Formula, Space group, expt., Method, Bulk modulus B [GPa]
triclinic GeK₂Se₃, #2, -, r²SCAN+rVV10, 18
orthorhombic titanium oxybromide, #59, "bulk modulus = 33.7 GPa (orthorhombic layered oxyhalide, ambient-pressure phase, 300 K, synchrotron x-ray powder diffraction)", r²SCAN+D4, 37
trigonal Fe₅Ge, #164, -, r2SCAN, 165
Rb2CuSb, Cmcm, -, r²SCAN+rVV10, 19
monoclinic Cu₂SSnTe₃Zn, #8, -, r²SCAN+rVV10, 60
hexagonal B₂Bi₂O₇Sr, #176, -, r²SCAN+rVV10, 82
Ba5Te3I3, C2/m, -, r2SCAN, 21
monoclinic Ca₅Rh₂, #15, -, r2SCAN, 37